At the DFT (PBEsol) level, AsB2In4P3Sb2 (Cm, #8) shows a volume of 21.0 Å³/atom.
According to DFT (PBEsol), CaSrSn2O6 (P4/mmm) has a volume of 13.2 Å³/atom.
At the DFT (PBEsol) level, CGe2Si2Sn (Imm2, #44) ((001) biaxial strain, ε = +2.4%) shows a volume of 19.5 Å³/atom.
According to DFT (PBEsol), Pb2Hg2Se3Te (Pm) has a volume of 31.1 Å³/atom.
At the MACE-MPA-0 (machine-learned potential) level, IrNiSi4 (R-3m, #166) shows a volume of 14.6 Å³/atom.
At the DFT (PBE) level, NbNi3 (Pm-3m) (at 7.5 GPa) shows a volume of 12.2 Å³/atom. Measurements on NbNi3 (Pmmn) at ambient pressure find a volume of 12.32 Å³/atom (diffraction).
At the DFT (PBE) level, Ag2NiO4 (I41/a, #88) shows a volume of 12.0 Å³/atom.
At the PBE+D3 level, As5Ga4In2Sb (P3m1, #156) shows a volume of 26.1 Å³/atom.